Computed values

1. PdLi2H4 [I4/mmm]: DFT-PBE volume 9.5 Å³/atom
2. AlIn2N3 [R3]: DFT-PBE volume 14.1 Å³/atom
3. ordered Zr0.75Ti0.25N [P4/mmm]: DFT-r2SCAN volume 11.5 Å³/atom
4. ordered Hf0.5Zr0.5O2 [Pc]: DFT-PBEsol volume 11.5 Å³/atom
5. SnPdRhRe [F-43m], at 15 GPa: DFT-PBEsol volume 14.8 Å³/atom
6. Ta3HfSi4 [Pmm2]: DFT-PBEsol volume 16.0 Å³/atom
7. ordered InAs0.5P0.5 [P3m1]: PET-MAD-S 1.6 (machine-learned potential) volume 27.0 Å³/atom
8. In6P5As [C222]: DFT (LDA) volume 25.3 Å³/atom
9. CuNiZr [P-62m]: DFT-r2SCAN volume 14.8 Å³/atom
10. face-centered cubic tin: rev-vdW-DF2 volume 29.3 Å³/atom; vs measured: Sn (I41/amd): volume 27.06 Å³/atom (298 K, diffraction)
11. Cu2SiP2 [Pmmm]: DFT-PBE volume 15.5 Å³/atom
12. BaSrTi2O6 [Amm2], at 4 GPa: DFT-PBEsol volume 11.9 Å³/atom
13. baddeleyite titania: SevenNet-0 (machine-learned potential) volume 9.9 Å³/atom; vs measured: volume 8.68 Å³/atom (diffraction)
14. ordered Ga0.5Al0.5As [P3m1]: DFT-PBEsol volume 23.0 Å³/atom
15. ordered Hf0.5Ti0.5Se2 [P21/c], at 6 GPa: DFT-PBEsol volume 20.8 Å³/atom
16. SnCaCl4 [P4/nmm], at 3 GPa: rev-vdW-DF2 volume 23.1 Å³/atom